We ran PBE on tetragonal Co₂CrSi in I4/mmm, tetragonal and found that its total magnetic moment per atom is 0.00 μB per atom.
We ran r2SCAN on tetragonal KMnCuAs₂ in I4̄m2, tetragonal and found that its calculated energy band gap is 0.00 eV.
When trigonal Ca₂CoO₂Br₂ in P3m1, trigonal is calculated with r2SCAN+U+rVV10, the total magnetic moment per atom is 0.00 μB per atom.
When Fe2CrO3F3 in P-3 is calculated with r2SCAN+U, the calculated energy band gap is 2.00 eV.
When hexagonal ScPdAl in P6₃/mmc, hexagonal is calculated with r2SCAN, the V/N is 17.3 A^3/atom.
When rhombohedral SnP₂S₆ in R3, rhombohedral is calculated with r2SCAN, the high-frequency dielectric constant ε_∞ (r2SCAN) is 6.22. Experiment gives it an electronic permittivity of 4.551 (single crystal, along c, constant term A).
We ran r2SCAN+U+rVV10 on orthorhombic CoReO₄ in Immm, orthorhombic and found that its calculated energy band gap is 0.82 eV.
When tetragonal Na₃FeO₂ in P4₂/mnm, tetragonal is calculated with r2SCAN, the calculated smallest direct gap is 2.14 eV.
When hexagonal perovskite rubidium magnesium hydride in P6₃/mmc, hexagonal is calculated with G0W0 with the Bethe-Salpeter equation (from r2SCAN), the lowest direct exciton energy (G0W0+BSE) is 5.13 eV and the calculated binding energy of the exciton associated with the optical gap is 0.52 eV.
When triclinic C₄H₁₀TeS₂Br₄ in P1, triclinic is calculated with r2SCAN+D4, the formation energy per atom is -0.23 eV per atom.
We ran r2SCAN on tetragonal CsKSrWO₅ in P4/nmm, tetragonal and found that its formation energy per atom is -2.46 eV per atom.
We ran r2SCAN+U on CePt3Cr4O12 in Im-3 and found that its modulus of rigidity is 103 GPa and its Young modulus is 268 GPa.